Computed values

Calculations on AlPtTi2 (#156) with DFT (PBEsol) yield a ΔH_f of -0.5 eV atom⁻¹. Calculations on tetragonal InSe2Tl with r2SCAN meta-GGA yield a ΔH_f of -0.7 eV atom⁻¹. With PET-OMAD-S (machine-learned potential), we obtain for RuOs3Al8 (Immm) a ΔH_f of -0.5 eV atom⁻¹. With DFT (PBEsol), we obtain for C15 TaV2 (#227) a ΔH_f of -0.1 eV atom⁻¹. With DFT (PBE), we obtain for Ca4O3S (#221) a ΔH_f of -2.5 eV atom⁻¹. Calculations on HfN4Ti2Zr (#65) with PET-OMat-S (machine-learned potential) yield a ΔH_f of -1.8 eV atom⁻¹. Calculations on TiIn2 (I4/mmm) with r2SCAN meta-GGA yield a ΔH_f of -0.1 eV atom⁻¹. Calculations on PbTiS3 (P4mm) with rSCAN (remark: doubtful: it includes the strain energy of another functional's geometry) yield a ΔH_f of -1.1 eV atom⁻¹. Experimentally, O2Sn (P42/mnm) has a formation enthalpy of -580.7 kJ/mol (tetragonal, 298 K). With BLYP, we obtain for cassiterite (O2Sn) (started as rutile) a ΔH_f of -1.6 eV atom⁻¹. Calculations on AlBPSb (#156) with DFT (PBEsol) yield a ΔH_f of -0.1 eV atom⁻¹. Calculations on Cl6Li2Pt (#225) with r2SCAN meta-GGA yield a ΔH_f of -1.1 eV atom⁻¹. Calculations on Hg2Ir (#123) with r2SCAN meta-GGA yield a ΔH_f of 0.2 eV atom⁻¹. Experiment gives CNNaO (R3m) a formation enthalpy of -405 kJ/mol (298.15 K, critically evaluated thermochemical data). Calculations on CNNaO (#160) with SevenNet-l3i5 (machine-learned potential) yield a ΔH_f of -1.0 eV atom⁻¹. Calculations on CHfNZr (#123) with SevenNet-0 (machine-learned potential) yield a ΔH_f of -1.4 eV atom⁻¹. With AM05, we obtain for Al2AsGaSb2 (#119) (remark: doubtful: it includes the strain energy of another functional's geometry) a ΔH_f of -0.2 eV atom⁻¹. Calculations on ordered Sn0.5Si0.5O2 (#82) with DFT (PBE) (remark: doubtful: it includes the strain energy of another functional's geometry) yield a ΔH_f of -2.0 eV atom⁻¹.